Computed values

MgCdZn2O4 in Amm2, -0.75% uniaxial strain along [010] by r2SCAN+D3(BJ) → m_h* (harmonic average over directions) 0.682 m_e, total energy per atom referenced to zero strain 0.250 meV atom⁻¹, σ_uniaxial (tensile > 0) -0.721 GPa
Ge4SSe3 in Pmc21, -2% uniaxial strain along [100] by rev-vdW-DF2 → a-axis length 7.520 Å, cell length b 4.457 Å, lattice constant c 10.89 Å, volumetric mass density 5.091 g/cm3, mean distance to the closest neighbouring atom 2.521 Å, shortest bond length from Se to its first coordination sphere 2.577 Å
GaSe in C2/m by LDA (remark: doubtful: it relaxed to a cell whose proportions differ from the given one's by over 8%) → volume 23.3 Å³/atom [experimental value: GaSe (P63/mmc): volume = 24.24 Å³/atom (diffraction)]
InAlAsSb in Pm by HSE → computed minimum vertical band gap 0.701 eV